First-principles data

We ran r2SCAN on TiNbCN (space group R3m, no. 160) and found that its calculated energy gap is 0.00 eV.
We ran r2SCAN on TiNi3H4 (space group Pm-3m, no. 221) and found that its calculated energy gap is 0.00 eV.
We ran r²SCAN+rVV10 on Tl2TeBr6 (space group Fm-3m, no. 225) and found that its calculated energy gap is 1.96 eV. As measured, Tl2TeBr6 (P4/mnc) has an optical gap of 2.06 eV (optical).
When (HF)(NF3) (space group Cmc21, no. 36) is calculated with r²SCAN+D3, the calculated energy gap is 7.30 eV.
When β-Ga2O3 is calculated with DD-r²SCANH with spin-orbit coupling, the calculated energy gap is 5.49 eV. As measured, Ga2O3 (C2/m) has a band gap of 4.9 eV (direct).
We ran HSE06 on Ge23Si4 (space group Fd-3m, no. 227) and found that its calculated energy gap is 1.01 eV.
When Ba3Ga3NbSi2O14 (space group P321, no. 150) is calculated with HSE06, the calculated energy gap is 5.21 eV.
We ran an optimally tuned hybrid with spin-orbit coupling on CsHgBO3 (space group P213) and found that its calculated energy gap is 2.76 eV.
We ran DD-RSH-CAM with spin-orbit coupling on SrGa2AsH2 (space group P1, no. 1) and found that its calculated energy gap is 1.46 eV.
When LiCaF3 (space group Pm-3m, no. 221) is calculated with DD-r²SCANH, the calculated energy gap is 12.44 eV.
When LiBeAlF6 (space group P1, no. 1) is calculated with HSE06, the calculated energy gap is 9.64 eV.
We ran HSE06 on GaAsO4 (space group I-4, no. 82) and found that its calculated energy gap is 5.69 eV.